Simulation summary

crystal	space group	case	experiment	theory	remark	result
CuAu-ordered AlGaAs2	P-4m2	(100) facet	-	HSE06, as a correction to r²SCAN+rVV10	-	ionisation potential at the HSE06 level 5.54 eV; hybrid-functional (HSE06) electron affinity at the most stable facet 3.57 eV
CdTe	-	(110) facet	ionisation energy 5.8 eV ((110) face); CdTe (cubic, F-43m): electron affinity 4.28 eV	HSE06, as a correction to r²SCAN+rVV10	-	ionisation potential at the HSE06 level 5.74 eV; hybrid-functional (HSE06) electron affinity at the most stable facet 4.16 eV
MnRb2F8	Pnma	(011) facet	-	HSE06, as a correction to r²SCAN+rVV10	the crystal distorts in a learned potential	ionisation potential at the HSE06 level 8.63 eV; depth of the HSE06 conduction band minimum below the vacuum level 6.53 eV
WHgO4	C2/c	(111) facet	-	HSE06, as a correction to r²SCAN+rVV10	-	ionisation potential at the HSE06 level 8.15 eV; depth of the HSE06 conduction band minimum below the vacuum level 4.51 eV
GaCd2CuTe4	I-42m	(110) facet	-	HSE06, as a correction to r²SCAN+rVV10	-	ionisation potential at the HSE06 level 5.42 eV; depth of the HSE06 conduction band minimum below the vacuum level 4.09 eV
Y2Mn2O7	Fd-3m	(211) surface	-	HSE06, as a correction to r²SCAN+rVV10	a learned potential puts a cut that couldn't be used 0.44 J/m² lower	ionisation potential at the HSE06 level 6.71 eV; hybrid-functional (HSE06) electron affinity at the most stable facet 3.95 eV
InLiTe2	I-42d	(110) facet	-	HSE06, as a correction to r²SCAN+rVV10	-	ionisation potential at the HSE06 level 6.01 eV; hybrid-functional (HSE06) electron affinity at the most stable facet 3.54 eV
HfNa2Cl6	R-3	(0001) facet	-	HSE06, as a correction to r²SCAN+rVV10	-	ionisation potential at the HSE06 level 8.79 eV; hybrid-functional (HSE06) electron affinity at the most stable facet 3.31 eV
In2MgGeN4	Pmn21	(010) facet, against: InP	-	HSE06, as a correction to r²SCAN+rVV10	about 0.3 eV less on a face of like energy	ionisation potential at the HSE06 level 5.92 eV; depth of the HSE06 conduction band minimum below the vacuum level 3.82 eV
CuLa2CsSe4	Cmcm	(130) facet	-	HSE06, as a correction to r²SCAN+rVV10	-	ionisation potential at the HSE06 level 4.67 eV; hybrid-functional (HSE06) electron affinity at the most stable facet 2.87 eV
rhombohedral Bi2Te3	R-3m	(0001) surface	Bi2Te3 (R-3m): ionisation energy 5.3 eV (photoemission threshold), electron affinity 5.2 eV	HSE06, as a correction to r²SCAN+rVV10	-	ionisation potential at the HSE06 level 5.37 eV; depth of the HSE06 conduction band minimum below the vacuum level 4.47 eV
MnAs2O6	P-31m	(10-11) facet	-	HSE06, as a correction to r²SCAN+rVV10	about 1.6 eV less on a face of like energy	ionisation potential at the HSE06 level 7.82 eV; hybrid-functional (HSE06) electron affinity at the most stable facet 4.21 eV
VAg3O4	C2/c	(11-1) facet, atoms: as cut, against: SiC	-	HSE06, as a correction to r²SCAN	-	ionisation potential at the HSE06 level 5.93 eV; depth of the HSE06 conduction band minimum below the vacuum level 3.58 eV
Cd4MnTe5	I-4	(210) surface	-	HSE06, as a correction to r²SCAN+rVV10	-	ionisation potential at the HSE06 level 5.84 eV; hybrid-functional (HSE06) electron affinity at the most stable facet 3.91 eV
TmOBr	P4/nmm	(001) surface	-	HSE06, as a correction to r²SCAN+rVV10	4f levels left out	ionisation potential at the HSE06 level 7.79 eV; depth of the HSE06 conduction band minimum below the vacuum level 2.29 eV
double perovskite MoNiBa2O6	-	(100) facet	-	HSE06, as a correction to r²SCAN+U+rVV10	from the mean of two faces 2.7 eV apart; about 1.8 eV less on a face of like energy	ionisation potential at the HSE06 level 6.20 eV; depth of the HSE06 conduction band minimum below the vacuum level 2.56 eV
NbBO4	I41/amd	(101) surface	-	HSE06, as a correction to r²SCAN+rVV10	about 0.7 eV more on a face of like energy	ionisation potential at the HSE06 level 8.12 eV; depth of the HSE06 conduction band minimum below the vacuum level 3.84 eV
Ba5SiO4Br6	C2/c	(110) facet	-	HSE06, as a correction to r²SCAN+rVV10	-	ionisation potential at the HSE06 level 6.68 eV; depth of the HSE06 conduction band minimum below the vacuum level 0.89 eV
V2MnO5	Cmcm	(010) facet	-	HSE06, as a correction to r²SCAN+rVV10	about 0.9 eV less on a face of like energy	ionisation potential at the HSE06 level 6.48 eV; hybrid-functional (HSE06) electron affinity at the most stable facet 4.79 eV
CdHgO2	C2/m	(11-1) facet	-	HSE06, as a correction to r²SCAN+rVV10	-	ionisation potential at the HSE06 level 5.97 eV; hybrid-functional (HSE06) electron affinity at the most stable facet 3.91 eV